trigonal Al3 As2 B1 N2 in P3m1 by hybrid DFT (HSE06) => formation enthalpy -0.6 eV atom⁻¹
rhombohedral Ge1 Ni2 Si1 Ti2 in R3m by DFT-PBEsol => electron effective mass m* 0.88 m_e
CaIrAs in P-6m2 by DFT (r2SCAN) => unit cell dimension a 4.125 Å, unit cell dimension c 4.314 Å, density 8.026 g/cm3, mean nearest-neighbour distance 2.659 Å
monoclinic Cd1 Hg1 Se4 Sn2 in C2/m by r2SCAN+rVV10 => atomic volume 25 Å3/atom
trigonal Li2 N2 Ti1 in P-3m1 by rSCAN => calculated bandgap energy 1.2 eV
Pt6AuMn in Fm-3m by PET-OMat-S (machine-learned potential) (remark: not the ground state) => polycrystalline longitudinal sound velocity 3.570 km/s, transverse sound velocity v_t of the polycrystalline aggregate 1.560 km/s, Θ_D (elastic) 209.5 K
rhombohedral Ag2 F6 Rb1 Rh1 in R-3, (11-20) in-plane biaxial strain of -0.8% by WC => calculated bandgap energy 1.6 eV
tetragonal Ag2 Ge1 Hg1 Te4 in I-42m, (100) in-plane biaxial strain of +1% by PET-OMat-S+D3(BJ) (machine-learned potential) => lowest q = 0 optical phonon frequency ν_opt (minus sign if imaginary) 16.48 cm⁻¹
cubic Fe1 Mn2 Si1 in F-43m by DFT-PBEsol (remark: not the ground state; doubtful) => formation enthalpy -0.4 eV atom⁻¹
tetragonal Ge1 Hf4 S4 Si3 in I-42m, with the lattice vectors of Nb4Si3GeS4 by rVV10 (remark: without LO-TO splitting) => highest-frequency Γ mode without LO–TO splitting 418 cm⁻¹
rhombohedral Al1 In1 Mg3 S6 in R3m by DFT (LDA) => atomic volume 21 Å3/atom
monoclinic Ag1 C1 N1 O1 in P21/m by r2SCAN+D3(BJ) (remark: without LO-TO splitting) => highest-frequency Γ mode without LO–TO splitting 2245 cm⁻¹ [expt.: highest zone-centre phonon = 2152 cm⁻¹ (powder, FT-IR absorption)]